Computed values

formula	space group	case	theory	computed energy gap [eV]	experiment
Bi$_3$Mg$_4$Rb	P4/mmm, tetragonal	-	WC	0.5	-
MgGa2Te4	Aem2	-	BLYP+D3(BJ)	1.1	-
cubic perovskite NbKO$_3$	-	uniaxial strain ∥ [001]: +1%	DFT (r2SCAN)	1.9	-
InCaBr$_6$	Fm-3m, cubic	-	hybrid DFT (HSE06)	0.0	-
CoSr$_2$B$_2$O$_6$	C2/m, monoclinic	ε$_{biax}$ = +3% in the (001) plane	PBEsol+DMFT	4.6	unstrained CoSr2B2O6 (C2/m): band gap = 3.5 eV (powder, UV-vis diffuse reflectance)
Ni$_2$PtCoSi$_4$	Fmm2, orthorhombic	ordered, space group I4mm, 100% unlike pairs	DFT (r2SCAN)	0.0	-
MgCdS2	Pmc21	-	DFT (r2SCAN)	2.7	-
ZnSe	R3m, rhombohedral	ε$_{biax}$ = +0.5% in the (0001) plane	hybrid DFT (HSE06)	2.3	unstrained ZnSe (phase not stated): band gap = 2.8 eV (77 K)